Calculated properties

Compound & Space group & Case & Method & Remark & Result & observed \\
\hline
NbPt & Pnma, No. 62 & - & DFT (PBEsol) & - & mean atomic volume 16 Å^3/atom & - \\
Ti2VTe4 & P-1, No. 2 & biaxially strained by +1.6% in the (001) plane & CHGNet 0.3.0 (machine-learned potential) & - & E(ε) − E(0) 1.318 meV/atom; mean biaxial stress (tension positive) 0.540 GPa & - \\
C52H46S4 & P-1, No. 2 & - & r²SCAN+rVV10 & doubtful & electron band mass 2.34 m0 & - \\
Pd8AgAu & P2/m, No. 10 & - & DFT (r2SCAN) & - & mean atomic volume 15 Å^3/atom & - \\
beta-quartz silica & - & - & CHGNet 0.3.0 (machine-learned potential) & - & mean atomic volume 14 Å^3/atom & volume = 13.23 Å³/atom (diffraction) \\
Zn2Al2Te5 & P-3m1, No. 164 & - & optB88-vdW & doubtful: it includes the strain energy of another functional's geometry & ΔEf -0.3 eV per atom & - \\
Cu4ZrSnS6 & Cm & - & DFT (r2SCAN) & - & ΔEf -0.7 eV per atom & - \\
CaLaPd2As2 & P-3m1, No. 164 & in the unit cell of BaLaPd2As2 & DFT (r2SCAN) & - & density of states within about 0.2 eV of the Fermi energy 0.233 states/eV per atom & - \\
YAgSSe & P21, No. 4 & under 6 GPa pressure & mTASK & - & harmonic mean of the directional hole effective masses 0.516 m0 & - \\
vanadium dioxide (VO2) & I41/amd, No. 141 & - & DFT (r2SCAN) & - & density of states within about 0.2 eV of the Fermi energy 0.406 states/eV per atom; spin polarisation near the Fermi level 100 %; maximum spin magnetic moment on a single atom 1.128 μ_B; total energy relative to the CaF₂-type structure -275.2 meV/atom & - \\
YPd2Mg3 & P6/mmm, No. 191 & - & hybrid DFT (HSE06) & - & bulk modulus B0 71 GPa & - \\
Rh2Pd3Pt3 & C222, No. 21 & - & hybrid DFT (HSE06) & doubtful: it includes the strain energy of another functional's geometry & ΔEf 0.0 eV per atom & - \\
Na4BaAs2 & R-3m, No. 166 & biaxially strained by +2% in the (10-10) plane & HLE16 & - & harmonic mean of the directional hole effective masses 0.517 m0 & - \\
LiZrIrSn & F-43m, No. 216 & - & DFT (PBEsol) & - & D_calc 10.28 g/cm³; mean nearest-neighbour (NN) spacing 2.779 angstrom; a-axis lattice constant 6.418 angstrom; Zr-site bond length averaged over the 8 nearest neighbours 2.779 angstrom & - \\
CuGe2As3 & Cc, No. 9 & under 2 GPa pressure & DFT (PBEsol) & - & mean atomic volume 21 Å^3/atom & - \\
Al5GaP5As & Pmm2, No. 25 & - & DFT (LDA) & - & harmonic mean of the directional hole effective masses 0.316 m0 & - \\
Sr2Y2O5 & P4/mmm, No. 123 & in the unit cell of Sr2Sc2O5 & DFT (r2SCAN) & - & onset energy of strong light absorption (abs. coeff. 10/μm) 5.051 eV; reflectance R at λ = 589 nm 11.58 %; refractive index at 589 nm 2.031; imaginary part of the refractive index at 589 nm 0.000; refractive index at 193 nm 2.362; imaginary part of the refractive index at 193 nm 0.989 & - \\
MgRh4Al3 & Cmmm, No. 65 & biaxially strained by +1.5% in the (001) plane & hybrid DFT (HSE06) & - & density of states within about 0.2 eV of the Fermi energy 0.134 states/eV per atom & - \\
Mg2HfTiN4 & P1, No. 1 & - & r²SCAN+rVV10 & doubtful: the cells may differ in a second way, such as a distortion that only some of them made, so their differences needn't come from the stated change & theoretical E_gap 1.2 eV & - \\
rock-salt thallium chloride & Fm-3m, No. 225 & biaxially strained by +1% in the (110) plane & GW (G0W0 from r²SCAN) & - & theoretical lowest direct band-gap energy E_dir 3.779 eV & unstrained TlCl (Pm-3m): smallest direct gap = 3.42 eV \\
BaLa2Ir & R-3m & - & vdW-DF-cx & - & density of states within about 0.2 eV of the Fermi energy 0.932 states/eV per atom; mean carrier speed at the Fermi energy 3.182 10⁵ m/s & - \\
Ga7PAs4Sb2 & R3m, No. 160 & - & DFT (PBEsol) & - & mean atomic volume 24 Å^3/atom & - \\
ZnPbO3 & R32, No. 155 & R32 ordered phase, 57% dissimilar pairs & r²SCAN+rVV10 & - & ΔEf -1.3 eV per atom & - \\
Rb2MgHgF6 & Fm-3m, No. 225 & - & DFT (r2SCAN) & - & bulk modulus B0 69 GPa & - \\